DFT results

## Ir2FeMn3 [I4_1md]
DFT (r2SCAN) results
maximum atomic magnetic moment μ_max: 3.60 μB
μ_0M_s: 0.00 T
absolute DOS spin polarization at EF: 0.0 %
energy advantage of parallel spin alignment over the best alternative arrangement: -327 meV per magnetic atom

## PtTl2I4Cl2 [P4_2/mnm]
r2SCAN+rVV10 results
calculated density: 6.62 g/cm3
cohesive energy: 2.76 eV atom⁻¹

## K4Ru2H7P4O18 [P21/c]
r2SCAN+rVV10 results
mean atomic volume: 12.0 Å^3/atom
experimental value: volume = 12.46 Å³/atom (diffraction)

## MnCrAs [P4/nmm]
DFT (r2SCAN) results
formation energy per atom: -0.30 eV atom⁻¹

## PtPb2I [R-3m]
DFT (r2SCAN) results
calculated density: 10.24 g/cm3
formation energy with respect to competing phases: 110 meV/atom
cohesive energy: 3.49 eV atom⁻¹
density of states at the Fermi energy: 0.28 per eV per atom

## Fe3Mn [P4/mmm]
DFT (r2SCAN) results
net spin moment: 1.25 μB/atom

## KOH [R3m]
r2SCAN+rVV10 results
net spin moment: 0.00 μB/atom

## ZrCs2Cl6 [P-3m1]
r2SCAN+rVV10 results
net spin moment: 0.00 μB/atom

## K2CN2 [I4/mmm]
hybrid DFT (HSE06) results
theoretical band gap Eg: 4.20 eV

## α-MgH2 [P4_2/mnm]
DFT-PBE results
mean atomic volume: 10.2 Å^3/atom
experimental value: volume = 10.27 Å³/atom (diffraction)

## Fe2PbO4 [Ama2], element: Fe
PBEsol+U+V (U and V by linear response) results
maximum local magnetic moment (PBEsol+U+V): 3.61 μB

## TaI3Br2 [P-1]
r2SCAN+rVV10 results
mean atomic volume: 36.1 Å^3/atom

## CoSbTe [P2_1/c]
r2SCAN+rVV10 results
formation energy per atom: -0.20 eV atom⁻¹

## RePSe [P2_1/c]
DFT (r2SCAN) results
mean atomic volume: 16.7 Å^3/atom

## TcVI6 [P4_2/m]
r2SCAN+rVV10 results
theoretical smallest direct gap: 0.36 eV

## 2H-YCuO2 [P63/mmc]
DFT (r2SCAN) results
calculated density: 5.00 g/cm3
formation energy with respect to competing phases: 17 meV/atom
cohesive energy: 6.02 eV atom⁻¹

## LiMn2O6As [P-1]
r2SCAN+U results
maximum atomic magnetic moment μ_max: 3.26 μB
μ_0M_s: 0.00 T
energy advantage of parallel spin alignment over the best alternative arrangement: -37 meV per magnetic atom

## PbNi(SeO3)2 [Cmc21]
DFT-PBE results
formation energy per atom: -0.88 eV atom⁻¹

## NiSr8 [P-6m2]
DFT (r2SCAN) results
net spin moment: 0.00 μB/atom

## Cu3PSe4 [Pmn21]
DFT-PBE results
calculated density: 5.29 g/cm3
formation energy with respect to competing phases: -25 meV/atom
cohesive energy: 3.21 eV atom⁻¹
density of states at the Fermi energy: 0.01 per eV per atom

## DyB3O6 [P1]
r2SCAN+rVV10 results
K0: 63 GPa

## hexagonal Na3Bi [P63/mmc]
the RPA on formation and cohesion (on PBEsol's orbitals) results
RPA formation energy: -0.49 eV atom⁻¹
RPA cohesive energy: 1.87 eV atom⁻¹
experimental value: formation enthalpy = -0.493 eV/atom (hexagonal, 298 K)

## ThPb2O4 [P4/nmm]
r2SCAN+rVV10 results
remark: without LO-TO splitting
maximum zone-center phonon frequency (no LO-TO splitting): 572 cm⁻¹

## SrBa2I6 [P-6]
hybrid DFT (HSE06) results
theoretical smallest direct gap: 4.01 eV